1. CdI2-type stannic selenide, +2% uniaxial strain along [0001], other dimensions held: r2SCAN+D3(BJ) (remark: doubtful: two programs disagree under rev-vdW-DF2) calculated VBM–CBM gap 0.96 eV; vs expt.: SnSe2 (P-3m1): band gap 1.0 eV (n-type)
2. Ba3SSe2 (Immm): HSE06 calculated VBM–CBM gap 2.91 eV
3. Si2Ge3C (Imm2), +1.5% shear strain between [010] and [100]: HSE06 (remark: doubtful) calculated VBM–CBM gap 0.26 eV
4. tetragonal germanium(IV) oxide, +2% uniaxial strain along [001]: HSE06 calculated VBM–CBM gap 3.46 eV; vs expt.: unstrained GeO2 (rutile, P42/mnm): band gap 4.68 eV (10 K, optical absorption)
5. ThCr2Si2-type SrCo2Si2 (I4/mmm), -0.5% biaxial strain in the (001) plane: HSE06 calculated VBM–CBM gap 0.00 eV
6. ZrGa2-type TiAl2, -1% biaxial strain in the (100) plane: HSE03 calculated VBM–CBM gap 0.00 eV
7. ordered Ga0.75Al0.25P0.25As0.75 (Amm2): LDA calculated VBM–CBM gap 0.79 eV
8. LiSr2AgO4 (P4/mmm), -3% uniaxial strain along [001]: rVV10 calculated VBM–CBM gap 0.56 eV
9. TiPtNi2 (P4/mmm): r²SCAN calculated VBM–CBM gap 0.00 eV
10. AlB3N3As (Cm), on the lattice of AlB3N3P: vdW-DF2 calculated VBM–CBM gap 0.00 eV
11. wurtzite aluminium antimonide, -2.25% biaxial strain in the (0001) plane, other dimensions held: r²SCAN calculated VBM–CBM gap 1.31 eV; vs expt.: unstrained AlSb (sphalerite, F-43m): band gap 1.6 eV (298 K)
12. Be2TeO (P-4m2): HSE06 calculated VBM–CBM gap 0.00 eV
13. Na2ScO6Br (R-3): DD-r2SCANH calculated VBM–CBM gap 4.03 eV
14. Mn2CoGe (F-43m), -3% biaxial strain in the (001) plane: LDA calculated VBM–CBM gap 0.00 eV
15. NbAsP (C2/m): TPSS calculated VBM–CBM gap 0.00 eV
16. Al2GaB2P5 (Cm): HSE06 calculated VBM–CBM gap 1.16 eV
17. B2NP (P-4m2): B3LYP calculated VBM–CBM gap 2.18 eV
18. ordered In0.5Ga0.5S (Pmn21), -0.8% uniaxial strain along [010]: HSE06 calculated VBM–CBM gap 2.87 eV
19. ordered Ba0.5Sr0.5Ga2O4 (F-43m): HSE06 calculated VBM–CBM gap 3.21 eV
20. IrCoAl2 (Fm-3m): HSE06 calculated VBM–CBM gap 0.00 eV
21. B3N2As (P3m1), at 6 GPa: HISS calculated VBM–CBM gap 0.00 eV
22. Y2CoPtB (P4/mmm), -1.5% biaxial strain in the (110) plane: r²SCAN calculated VBM–CBM gap 0.00 eV
23. Sn2P2Te5 (P-3m1), on the lattice of Ge2P2Te5: HSE06 calculated VBM–CBM gap 0.00 eV
24. SrCuBr4 (I4/mcm): HSE06 calculated VBM–CBM gap 1.51 eV
25. SrLaO4 (Cm), +1.5% biaxial strain in the (100) plane: GGA-PBEsol calculated VBM–CBM gap 0.00 eV
26. ScInSe2 (P63/mmc), +2% biaxial strain in the (0001) plane, other dimensions held: B1WC calculated VBM–CBM gap 0.74 eV
27. CoCu2In (P4/mmm): HSE06 calculated VBM–CBM gap 0.00 eV
28. Al2BAs3 (I-4m2), at 8 GPa: r2SCANh calculated VBM–CBM gap 1.50 eV
29. ordered Ga0.25Al0.75N (R-3m), -2% biaxial strain in the (0001) plane: GGA-PBEsol calculated VBM–CBM gap 3.18 eV; vs expt.: Ga0.25Al0.75N (alloy, wurtzite, P63mc): band gap 5.25 eV (film, 300 K, deep-UV photoluminescence)
30. chalcopyrite ZnSnP2 (I-42d): HSE06 calculated VBM–CBM gap 1.76 eV; vs expt.: band gap 1.45 eV (chalcopyrite, 300 K, direct, undoped)
31. Mg3AlGaSe6 (R3m), +3% uniaxial strain along [1-100]: HSE06+D3(BJ) calculated VBM–CBM gap 0.57 eV
32. Mo3S2SeTe3 (Cm), at 6 GPa: HISS calculated VBM–CBM gap 0.85 eV